Computed values

With r²SCAN+rVV10, we obtain for rock-salt MgSe (Fm-3m) a formation energy of -1.47 eV per atom. Experiment gives it a formation enthalpy of -293 kJ/mol (powder, tabulated experimental enthalpy).